Simulation summary

- MgZn2P2 (space group P-3m1): HSE06 calculated smallest direct gap 2.03 eV, density 4.12 g/cm³, energy above the convex hull of competing phases -25 meV/atom
- γ-erbium disilicate: HSE06 (remark: 4f levels left out) calculated smallest direct gap 6.78 eV
- Sr2AgCoN2 (space group Pmmm): HSE06 calculated smallest direct gap 1.45 eV
- scheelite-type sodium perrhenate: HSE06 calculated smallest direct gap 5.41 eV, calculated SOC-corrected band gap 5.36 eV, density 5.22 g/cm³, energy above the convex hull of competing phases 13 meV/atom; vs measured: density = 5.39 g/cm³
- monoclinic strontium metaniobate: HSE06 calculated smallest direct gap 4.53 eV, calculated SOC-corrected band gap 4.53 eV; vs measured: band gap = 4.18 eV (powder, UV-vis diffuse reflectance absorption edge)
- gamma-lithium aluminum oxide: HSE06 calculated smallest direct gap 6.55 eV
- YCu₂ScTe₄ (space group #10): HSE06 calculated smallest direct gap 1.21 eV, calculated SOC-corrected band gap 0.59 eV
- PbTi₂O₆ (space group #162): HSE06 calculated smallest direct gap 2.84 eV
- BaPb₃O₄ (space group #190): HSE06 calculated smallest direct gap 2.95 eV, density 8.03 g/cm³, energy above the convex hull of competing phases -1 meV/atom
- LiCuGa₂Te₄ (space group #82): HSE06 calculated smallest direct gap 1.84 eV
- BaBe3O4 (space group P-62c): HSE06 calculated smallest direct gap 5.97 eV
- La3Sb5O12 (space group I-43m): r2SCAN calculated smallest direct gap 3.65 eV